Calculated properties

2H-niobium diselenide was studied in GFN1-xTB (tight binding), where its electronic density of states near the Fermi level (within about 0.2 eV) equals 1.513 states/eV per atom.

Tl4AsP3S8Se8 in C2, no. 5 was studied in GGA-PBEsol (remark: doubtful), where its average electron effective mass equals 0.17 m_0.

CuUC2 in P4/nmm, no. 129 was studied in MACE-MPA-0 (machine-learned potential), where its cell volume per atom equals 12 Å³/atom.

Within PET-OMat-S (machine-learned potential), GaNi8Ge2 in Immm, no. 71 is found to have a cell volume per atom of 12 Å³/atom.

Within r²SCAN, Ba2UP2O10 in C2/m (+1.5% biaxial strain in the (100) plane) is found to have a strain energy of 1.853 meV/atom and a mean biaxial stress (tension positive) of 1.243 GPa.

A15 AuV3 in Pm-3n, no. 223 was studied in BEEF-vdW, where its VRH Poisson's ratio equals 0.344, its longitudinal sound speed in the polycrystalline material equals 5.214 km/s, its transverse elastic wave velocity in the polycrystal equals 2.545 km/s and its Debye temperature from elastic constants equals 348.9 K.

Within PET-OMat-S (machine-learned potential), BiGaKH in P3m1, no. 156 (remark: without LO-TO splitting) is found to have a highest-frequency Γ mode without LO–TO splitting of 1454 cm^-1.

RuScSr2O6 in P4/mmm, no. 123 (P4/mmm order with 33% unlike pairs) was studied in r²SCAN, where its electronic density of states near the Fermi level (within about 0.4 eV) equals 0.564 states/eV per atom and its ΔE vs. Fm-3m order equals 165.9 meV/atom.

Within r2SCAN0, PtRbCsH4 in I-4m2, no. 119 (+1% uniaxial strain along [100]) is found to have a calculated smallest direct gap of 4.599 eV.

RuLaBa2O6 in R-3, no. 148 (+1% uniaxial strain along [0001]) was studied in GW (G0W0 from r2SCAN), where its calculated band gap E_g equals 1.9 eV.

Cu7Rh in Fm-3m, no. 225 (-2% biaxial strain in the (001) plane) was studied in PET-MAD-S 1.6 (machine-learned potential), where its cell volume per atom equals 12 Å³/atom.

Within MS1, Zn3NiTi8 in P4/mmm, no. 123 (remark: doubtful: it includes the strain energy of another functional's geometry) is found to have an enthalpy of formation of -0.2 eV/atom.

Within r²SCAN, Pd6Ta7 in R-3m, no. 166 (on the lattice of Ta7Ni6) is found to have a mean NN distance of 2.542 Å and a mean Pd-site bond distance (CN = 12) of 2.671 Å.

Within mBEEF, VHf2ScC4 in P2/m, no. 10 (-4.5% biaxial strain in the (010) plane, other dimensions held) is found to have an electronic density of states near the Fermi level (within about 0.2 eV) of 0.164 states/eV per atom.

NaCd2InS4 in Pmm2 was studied in LDA (remark: doubtful: it includes the strain energy of another functional's geometry), where its ΔE vs. I-42m order equals 49.39 meV/atom.

AgAuZnSiS4 in I-4 was studied in PET-MAD-S 1.6 (machine-learned potential), where its lowest q = 0 optical phonon frequency ν_opt (minus sign if imaginary) equals -59.06 cm^-1.

Bi10NbZrLa6 in P-31m, no. 162 was studied in r²SCAN, where its enthalpy of formation equals -0.9 eV/atom.

Experiment gives unstrained ZrO2 (monoclinic, P21/c) a smallest direct gap of 5.3 eV (electron energy loss spectroscopy). Within HSE, orthorhombic-I zirconia in Pbca, no. 61 (+0.8% biaxial strain in the (001) plane) is found to have a calculated smallest direct gap of 5.508 eV.

ordered In0.25Ga0.75N in R3m, no. 160 (+4.5% shear strain between [0001] and [1-100]) was studied in r²SCAN, where its mean NN distance equals 1.962 Å, its shortest bond length from In to its first coordination sphere equals 2.080 Å and its distance from In to its farthest first-shell neighbor equals 2.176 Å.

Ga2InB2Sb5 in R3m, no. 160 was studied in GGA-PBEsol, where its electronic density of states near the Fermi level (within about 0.2 eV) equals 0.119 states/eV per atom.

In experiments on IrGe (Pnma), the formation enthalpy is -66.21 kJ/mol (direct synthesis calorimetry). Within r²SCAN, IrGe in P213, no. 198 is found to have an enthalpy of formation of -0.2 eV/atom.

Within GGA-PBEsol, LiHf2Cl6 in P-31m (at 1 GPa) is found to have a calculated band gap E_g of 0.0 eV.

PbAu4Ca5 in P4/mmm, no. 123 was studied in LAK, where its calculated band gap E_g equals 0.0 eV.

Within HSE, KNbO3 in Amm2 (+1.5% shear strain between [001] and [100]) (remark: doubtful) is found to have a harmonic mean of the directional hole effective masses of 1.526 m_0.

ScPtCuAl in F-43m was studied in PET-OMat-S (machine-learned potential), where its cell volume per atom equals 16 Å³/atom.

AlZn2Ni in P63/mmc, no. 194 was studied in OFR2, where its cell volume per atom equals 13 Å³/atom.

Pt6IrFe in I4/mmm, no. 139 (+1% biaxial strain in the (001) plane) was studied in PET-OMat-S (machine-learned potential), where its cell volume per atom equals 15 Å³/atom.

AgF2H in R-3m, no. 166 was studied in GGA-PBEsol, where its shear modulus (VRH average) equals 2.96 GPa, its VRH Young's modulus equals 8.68 GPa, its elastic stiffness coefficient c11 equals 46.69 GPa, its elastic stiffness coefficient c12 equals 41.52 GPa and its elastic stiffness coefficient c13 equals 49.59 GPa.

Lu2Ge2O5 in P-3m1, no. 164 (on the lattice of Sc2Ge2O5) was studied in SG4, where its average electron effective mass equals 0.36 m_0.

LiO2Br in Cmcm, no. 63 was studied in DD-RSH-CAM, where its calculated smallest direct gap equals 5.561 eV.

In the lab, unstrained In6S7 (P21/m) shows a volume of 22.86 Å³/atom (diffraction). hexaindium heptasulfide (In6S7) in P21/m, no. 11 (-1.5% biaxial strain in the (010) plane) was studied in GGA-PBEsol, where its cell volume per atom equals 22 Å³/atom.

Within HSE, Sc3Sb2Te in P-3m1, no. 164 (on the lattice of Y3Sb2Te) is found to have a calculated band gap E_g of 0.0 eV.